Within GW (G0W0 from PBE), Li2TaNbO6 (space group R3) is found to have a theoretical band gap Eg of 5.04 eV.

Within PBE0@PBE, a 2D sheet of monoclinic gallium(II) telluride (1 layer) is found to have a theoretical band gap Eg of 2.67 eV. As measured, GaTe (C2/m) has a band gap of 1.67 eV (nanostructure, 4 layers, room-temperature photoluminescence peak).

The (100) facet of RbHg2 (space group Imma) (8.0 Å film) was studied in DFT (PBE), where its theoretical band gap Eg equals 0.00 eV.

A sheet of α-GeSe (space group Pnma) (1 layer) was studied in HSE06@PBE, where its theoretical band gap Eg equals 1.62 eV. In experiments on GeSe (Pnma), the band gap is 1.26 eV (nanostructure, 4 layers, diffuse reflectance).